Relaxed structures from a DFT study of AlSb (F-43m) with S on 6.25% of the Sb sites (1.1×10²¹ cm⁻³); periodic array of neutral dopants, at the undoped r2SCAN+rVV10 lattice

They can include metastable forms, forms that only their symmetry keeps from distorting, and reference structures, such as a clean host or a free molecule. Many lattices were held, and may come from another functional.

A doped cell (Al16Sb15S), relaxed in r2SCAN on the undoped crystal's lattice:
{"group": "I-43m", "cell": {"a": 12.316}, "sites": [["Al", "8c", 0.1177, 0.1177, 0.8822], ["Al", "24g", 0.1247, 0.3736, 0.6264], ["S", "2a", 0, 0, 0], ["Sb", "6b", 0, 0, 0.5], ["Sb", "24g", 0.0004, 0.247, 0.247]]}
